When SnAu2Mg (Fm-3m) is calculated with PET-OMat-S (machine-learned potential), the lowest optical phonon at the zone centre (negative if imaginary) is 58.68 cm⁻¹.

We ran rev-vdW-DF2 on CuTi3 (I4/mmm) and found that its volume is 15 Å³/atom. Experimentally, CuTi3 (P4/mmm) has a volume of 15.53 Å³/atom (diffraction).

When AlRuBiLaO6 (R3) is calculated with GGA-PBEsol, the lowest optical phonon at the zone centre (negative if imaginary) is 112.0 cm⁻¹.

We ran rVV10 on germyl chloride (Cmc21) (external pressure of 6 GPa) and found that its volume is 12 Å³/atom.

When ZnHgS2 (Pmn21) (-1.5% biaxial strain in the (001) plane) is calculated with PET-OMAD-S (machine-learned potential), the volume is 23 Å³/atom.

We ran r²SCAN on HfBaP2O8 (P-3m1) and found that its volume is 15 Å³/atom.

We ran r²SCAN on RhAl (P4/mmm) and found that its resistivity at 300 K is 4 μΩ cm.

When BaTeSe2 (P4mm) is calculated with mBEEF, the volume is 32 Å³/atom.

When RhTi2 (I4/mmm) is calculated with rMS-RPBEl, the volume is 15 Å³/atom.

We ran DD-r²SCANH on Ca2Si3GeO10 (P-1) and found that its theoretical smallest direct gap is 8.300 eV.

When GaNaK2I4 (P2/m) is calculated with HSE03, the theoretical band gap is 3.6 eV.

We ran r²SCAN on GaAlTe2 (P4/mmm) and found that its theoretical band gap is 0.0 eV.

When L12 Pt3Fe (biaxial ε∥ = -1.6%, (001) plane) is calculated with MEAM (force field) (remark: not the ground state), the lowest optical phonon at the zone centre (negative if imaginary) is 119.4 cm⁻¹.

When calcium tin oxide (R-3) is calculated with r²SCAN, the lattice constant a is 5.516 Å, the lattice constant c is 15.34 Å, the density is 5.099 g/cm³, the mean distance to the nearest neighbour is 2.107 Å and the shortest distance from Sn to another atom is 2.059 Å. Experiment gives it a = 5.487, c = 15.287 Å (diffraction). Experiment gives CaSnO3 (perovskite type, Pnma) a density of 5.572 g/cm³ (X-ray cell volume).

When KLi2VO4 (I-42m) is calculated with r²SCAN0, the volume is 12 Å³/atom.

When Cd4SSeTe2 (Pmm2) is calculated with GGA-PBEsol, the volume is 24 Å³/atom.

We ran r²SCAN on Si2Ge3 (Imma) and found that its theoretical smallest direct gap is 0.653 eV.

When Sr3CuAg2As3 (R32) (at 4 GPa) is calculated with HSE, the density of states within about 0.2 eV of the Fermi level is 0.059 states/eV per atom.

We ran GGA-PBEsol on La2CuGaAl6 (P4mm) and found that its theoretical band gap is 0.0 eV.

When HfMoSn2S8 (C2/m) (at 0.5 GPa) is calculated with r²SCAN+SOC, the theoretical band gap is 0.0 eV.

When Ti4SnC2Se (P-6m2) is calculated with r²SCAN, the density of states within about 0.2 eV of the Fermi level is 0.432 states/eV per atom.

When CdRb2GeS4 (I-4) is calculated with r²SCAN, the lowest optical phonon at the zone centre (negative if imaginary) is 46.65 cm⁻¹, the mean electronic relative permittivity is 4.203, the long-wavelength refractive index (mean over directions) is 2.050 and the birefringence (extraordinary less ordinary index) is -0.100.

We ran PET-OMat-S (machine-learned potential) on Sr4GeS5 (I4) (external pressure of 1 GPa) and found that its volume is 26 Å³/atom.

When InAgPtSc (F-43m) is calculated with GGA-PBEsol (remark: doubtful: two programs disagree under PBEsol), the electron-phonon coupling constant λ is 0.518.

We ran r²SCAN on ScAlN2 (P2/m) and found that its formation energy is -1.7 eV/atom.

When In4SSe (C2/m) (biaxial ε∥ = +1%, (001) plane) is calculated with r²SCAN, the lattice constant a is 13.23 Å, the lattice constant b is 4.124 Å, the lattice constant c is 7.020 Å, the density is 5.903 g/cm³, the mean distance to the nearest neighbour is 2.868 Å and the shortest distance from Se to its first shell of neighbours is 2.928 Å.

When BaCaMo4O8 (Amm2) (+3.6% uniaxial strain along [001], other dimensions held) is calculated with PET-OMat-S (machine-learned potential) (remark: doubtful: it relaxed to a cell whose proportions differ from the given one's by over 8%), the energy relative to the unstrained cell is 11.06 meV/atom and the uniaxial stress, positive in tension is 7.121 GPa.

We ran rVV10 on Ga3AlP4 (Pmm2) (remark: doubtful: it includes the strain energy of another functional's geometry) and found that its formation energy is -0.5 eV/atom.

When Sc2CSe (P63/mmc) is calculated with GGA-PBEsol (remark: doubtful), the resistivity from phonons at 300 K (in the basal plane) is 39.37 μΩ cm, the resistivity from phonons at 300 K (along c) is 84.97 μΩ cm, the electron-phonon coupling constant λ is 0.176 and the electrons' mean free path at 300 K is 12.72 nm.

When Zn3AgRh2 (P4/mmm) is calculated with SevenNet-l3i5 (machine-learned potential) (remark: without LO-TO splitting), the highest zone-center phonon is 204 cm-1.

When Ti2NbZrSi4 (Pm) is calculated with r²SCAN, the resistivity at 300 K is 35 μΩ cm.

We ran GGA-PBEsol on IrCrTa2 (P4/mmm) (external pressure of 16 GPa) and found that its lowest optical phonon at the zone centre (negative if imaginary) is 119.3 cm⁻¹.